crystal & symmetry & system & functional & result & lab value \\
\hline
AlVSe4 & I-4 & - & DFT (PBEsol) & softest optical mode frequency at q = 0 (negative if unstable) 53.68 cm^-1 & - \\
NiCo₂Fe & P6̄m2 & - & DFT (LDA) & density of states within about 0.2 eV of the Fermi energy 1.341 states/eV per atom; average Fermi velocity 2.246 10⁵ m/s; near-E_F spin polarization -36.46 %; largest local magnetic moment (spin contribution) 2.008 μB & - \\
YLuO₃ & P3m1 & at the lattice parameters of LaYO₃ & BLYP & calculated E_g 3.49 eV & - \\
TaWSi4 & Cmmm & - & r²SCAN+rVV10 & calculated E_g 0.00 eV & - \\
ordered In₀.₇₅Ga₀.₂₅Se₀.₆₂₅S₀.₃₇₅ & P3m1 & uniaxial ε_[11̄00] = +3%, ε_⊥ = 0 & PBE+D3(BJ) & average nearest-neighbour interatomic distance 2.581 Å; shortest Ga–neighbor distance in the first coordination shell 2.533 Å; longest Ga–neighbour distance in the first coordination sphere 2.638 Å & - \\
SnTi₂Pb₃O₉ & Pm & [010] axis strained uniaxially by -0.8% & MACE-MPA-0 (machine-learned potential) & volume 14.7 A^3/atom & - \\
Au₃Co₂Fe₂ & I4mm & - & DFT (LDA) & density of states within about 0.2 eV of the Fermi energy 1.091 states/eV per atom; near-E_F spin polarization -69.70 %; largest local magnetic moment (spin contribution) 2.837 μB & - \\
AlLa₃ & Pm3̄m & at the lattice parameters of La₃Sn & DFT (PBEsol) & calculated E_g 0.00 eV & unstrained AlLa3 (Pm-3m): band gap 0 eV (a metal, no gap) \\